crystal; symmetry; theory; calculated electronic band gap [eV]; measured
BaBiS2F; P21/m; r²SCAN+rVV10; 1.17; -
KBiF6; R-3; HSE06; 5.56; -
Ba2CdWO6; I4/m; HSE06; 4.70; -
BaTeO3 (barium tellurite); R3c, No. 161; HSE06; 4.42; BaTeO3 (P21/m): optical gap = 3.8 eV (from a Tauc plot for direct transitions, at an unstated temperature, by diffuse reflectance, on a powder)